First-principles data

At the r2SCAN level, Ca3FeO4F (I4/mcm, no. 140) shows a net magnetic moment μ of 0.0 μB/atom.
According to PET-OMAD-S (machine-learned potential), In2GaN3 (P-3m1, no. 164) (+2.25% equibiaxial strain in (10-10), other strain components zero) has a lowest Γ-point phonon frequency excluding acoustic modes (imaginary reported as negative) of -91.18 cm-1.
At the Tersoff (force field) level, SiGe3 (P-6m2, no. 187) shows a lowest Γ-point phonon frequency excluding acoustic modes (imaginary reported as negative) of 76.30 cm-1.
According to PBEsol, θ-CuGa2 (+4.5% equibiaxial strain in (001), other strain components zero) (remark: doubtful) has a strain energy per atom of 32.84 meV/atom.
At the r2SCAN level, Pb2TiSnO6 (Pmm2, no. 25) shows a reciprocal of the direction-averaged inverse hole effective mass of 0.595 m₀.
At the r2SCAN level, InSc2AlN4 (P3m1) shows a reciprocal of the direction-averaged inverse hole effective mass of 0.828 m₀.
According to PBEsol, lutetium oxide chloride (LuOCl) (P4/nmm, no. 129) has an average electron effective mass of 1.25 m₀.
At the PET-MAD-S 1.6+D3(BJ) (machine-learned potential) level, a two-dimensional (2D) nanosheet of InGaSe2 (in-plane strain: +1.5%, biaxial) (remark: without LO-TO splitting) shows an ω_max(Γ) of 265 cm-1.
At the PBEsol level, Hg2BrI (I4mm, no. 107) (+2% (110) biaxial strain) shows a lattice constant a of 4.768 angstrom, a unit cell dimension c of 11.65 angstrom, a D_calc of 7.625 g/cc, a mean distance to the closest neighbouring atom of 2.654 angstrom, a shortest Br–X distance (X in the first shell) of 2.618 angstrom and a d_max from Br to its first coordination shell of 2.618 angstrom.
At the MACE-MPA-0 (machine-learned potential) level, TiP-type HfP (P63/mmc) shows a volume of 18 Å³/atom.
According to PBEsol, CaLaRu2O6 (Fm-3m) (remark: doubtful: it includes the strain energy of another functional's geometry) has a formation energy from the elements of -1.9 eV per atom.
At the PBE+U level, Cd2Fe2O5 (Cc, no. 9) shows a lattice constant a of 15.65 angstrom, a lattice constant b of 5.622 angstrom, a unit cell dimension c of 5.614 angstrom and a β (conventional cell) of 111.0 deg.
According to PET-OMat-S (machine-learned potential), Hf3ZrTi4Si8 (Pm, no. 6) has a bulk modulus B of 146 GPa.
At the PBE level, MgZnSn2O6 (Cm, no. 8) shows a calculated minimum direct band gap of 1.963 eV.
According to r2SCAN+D3(BJ), sodium bismuth tetrafluoride (NaBiF4) (R-3m, no. 166) has a formation energy from the elements of -2.7 eV per atom.
According to PBE, Pb2HfSnO6 (Pmm2, no. 25) has a formation energy from the elements of -2.0 eV per atom.
At the EAM (force field) level, fct iron platinum shows a G_VRH of 58.26 GPa, a Hill Young's modulus E_H of 160.2 GPa, an elastic constant C11 of 318.3 GPa, an elastic constant C12 of 140.6 GPa, an elastic constant C13 of 193.7 GPa and an elastic constant C33 of 237.6 GPa.
According to LDA, Al5InSb6 (P31m, no. 157) (-2% (0001) biaxial strain) has a volume of 29 Å³/atom.
At the PET-MAD-S 1.6 (machine-learned potential) level, TaZn2 (Fd-3m, no. 227) (constrained to the MgZn2 lattice) shows a lowest Γ-point phonon frequency excluding acoustic modes (imaginary reported as negative) of 88.04 cm-1.
At the MACE-MPA-0 (machine-learned potential) level, ZrVH4 (R-3m, no. 166) shows a G_VRH of 47.07 GPa, a Hill Young's modulus E_H of 127.3 GPa, an elastic constant C11 of 210.5 GPa, an elastic constant C12 of 107.8 GPa, an elastic constant C13 of 110.1 GPa and an elastic constant C33 of 214.6 GPa.
According to PBE, rutile-type tungsten(IV) oxide has a volume of 11 Å³/atom. In the lab, WO2 (P21/c) shows a volume of 11.09 Å³/atom (diffraction).
According to PBEsol, MgCo3O4 (P3m1, no. 156) has a volume of 11 Å³/atom.
According to r2SCAN+D3(BJ), GeSiAs2O (Cc) (on the lattice of GeSiSb2O) has an average electron effective mass of 0.58 m₀.
According to PBE, BaAl2ZrO6 (R32, no. 155) (external pressure of 2 GPa) has a volume of 11 Å³/atom.